C9H9ClN2O2 (space group P-1), +0.8% biaxial strain in the (001) plane | rVV10 | volume: 9.7 Å³ per atom [expt.: unstrained C9H9ClN2O2 (P-1): volume 10.20 Å³/atom (298 K, diffraction)]
Ba2 O6 Se1 Zn1 (space group Fm-3m, No. 225) | HSE06 (remark: doubtful) | hole mass (harmonic mean over directions): 1.431 m_e
ordered Zr0.75Ti0.25O2 (space group P-43m, No. 215), +2.4% (001) biaxial strain, out-of-plane dimension fixed | HSE06 (remark: doubtful: two programs disagree under PBEsol) | mean electron mass: 2.55 electron masses
AlBiSe (space group Pnma), on the lattice of AlBiTe | GW (G0W0 from HSE06) | onset of strong absorption (10 per μm): 2.371 eV | reflectance at 589 nm: 30.24 % | refractive index at 589 nm: 3.442 | refractive index at 193 nm: 1.494 | extinction coefficient at 193 nm: 2.062
Bi2 Ge1 O5 (space group Cmc21, No. 36), biaxially strained by +3% in the (001) plane | r²SCAN | longest distance from Ge to its first shell of neighbours: 1.802 Å | strain normal to the (001) plane: -1.003 %
La2Pt5Si2 (space group P4/mmm) | optB86b-vdW+U | density of states within about 0.2 eV of the Fermi level: 0.428 states/eV per atom
CsCl-type PdCu | WC | mean Fermi velocity: 2.940 10⁵ m/s
C1 Sb2 Sc4 (space group I4/mmm, No. 139) | r²SCAN | lattice constant a: 4.451 Å | lattice constant c: 14.79 Å | density: 4.932 g/cm³ | mean distance to the nearest neighbour: 2.456 Å
Pd2 Pt1 Zn6 (space group C2/m, No. 12), biaxially strained by -0.75% in the (001) plane | r²SCAN | density of states within about 0.2 eV of the Fermi level: 0.244 states/eV per atom | energy relative to the unstrained cell: 0.626 meV/atom | mean in-plane stress, positive in tension: -0.560 GPa
Be2 P4 Pb1 Sn1 (space group I-4, No. 82) | PET-OMAD-S (machine-learned potential) | bulk modulus: 72 GPa
Fe2NiZnN (space group P4/mmm) | WC | net moment: 0.82 μB per atom
Hf2Co6C (space group Fm-3m) | vdW-DF-cx (remark: doubtful: it includes the strain energy of another functional's geometry) | energy of formation: -0.42 eV per atom
Co2 Pd3 Pt3 (space group Fmmm, No. 69) | HSE06 (remark: not the ground state; doubtful) | volume: 14.6 Å³ per atom
Mn2TiS4 (space group Cm), +0.8% biaxial strain in the (001) plane | r²SCAN | lattice constant a: 13.28 Å | lattice constant b: 3.567 Å | lattice constant c: 6.259 Å | density: 3.611 g/cm³ | mean distance to the nearest neighbour: 2.452 Å | shortest distance from S to its first shell of neighbours: 2.408 Å
InGaNSb (space group P3m1) | SCAN | volume: 21.5 Å³ per atom
ordered CdSe0.2Te0.8 (space group I-4m2, No. 119) | CAM-B3LYP | volume: 34.0 Å³ per atom
Au2 Ba1 Se4 V1 (space group I222, No. 23), antiferromagnetic order between adjacent (110) planes | HSE06 (remark: doubtful) | computed band gap: 0.33 eV
Mn3 Ti2 W1 (space group P4/mmm, No. 123) | MACE-MPA-0 (machine-learned potential) | lowest optical phonon at the zone centre (negative if imaginary): 95.01 cm⁻¹
Al8 Cu1 (space group I4/mmm, No. 139) | EAM (force field) | lowest optical phonon at the zone centre (negative if imaginary): 126.3 cm⁻¹
Co1 Pd7 (space group Fm-3m, No. 225) | PET-OMat-S (machine-learned potential) (remark: without LO-TO splitting) | top optical phonon: 229 cm⁻¹
Mg2SiO4 (space group P-3m1), -2.25% uniaxial strain along [1-100] | AM05 | computed smallest direct gap: 4.891 eV [expt.: unstrained Mg2SiO4 (forsterite, Pnma): band gap 8.8 eV (298 K, approximate value)]
Sb1 Sc3 Se2 Te4 (space group Pm, No. 6) | r²SCAN+D3(BJ) | volume: 28.5 Å³ per atom
Au1 Cu3 (space group P4/nmm, No. 129) | r²SCAN | reflectance at 589 nm: 71.07 % | extinction coefficient at 589 nm: 3.414 | extinction coefficient at 193 nm: 1.531
Ca2Mg2SiGe (space group Pmc21) | MACE-MPA-0 (machine-learned potential) | volume: 23.1 Å³ per atom
Al3 Cu4 (space group Immm, No. 71) | HISS | computed band gap: 0.00 eV [expt.: Al3 Cu4 (monoclinic): band gap 0 eV (metallic, no gap)]
Ge2 Ni1 (space group I4/mmm, No. 139) | PBEsol | density of states within about 0.2 eV of the Fermi level: 0.574 states/eV per atom | mean Fermi velocity: 5.577 10⁵ m/s | energy relative to the C2/m structure: 266.7 meV/atom
Al4 Pt2 V1 (space group R-3m, No. 166), uniaxially strained by +1% along [1-100] | PBEsol+DMFT (remark: not the ground state) | largest lasting moment of a d shell in the paramagnet: 2.493 μB | largest instantaneous moment of a d shell: 2.908 μB
C1 Se2 (space group P42/mnm, No. 136), initial space group P42/mnm | r²SCAN+rVV10 (remark: doubtful: it includes the strain energy of another functional's geometry) | energy of formation: 0.71 eV per atom
K3AlF6 (space group Fm-3m) | SevenNet-l3i5 (machine-learned potential) | volume: 16.4 Å³ per atom
La2GaTe (space group R-3m) | LDA | computed band gap: 0.00 eV
Ga1 Ti2 (space group Cmcm, No. 63), sheared by +1.5% between the [001] and [100] axes | r²SCAN (remark: doubtful: the average over energy may be far from the value at the Fermi level itself, and can even change the other way) | density of states within about 0.2 eV of the Fermi level: 0.855 states/eV per atom
As1 Ba1 Br1 Ca1 (space group R-3m, No. 166) | PBEsol | energy of formation: -1.62 eV per atom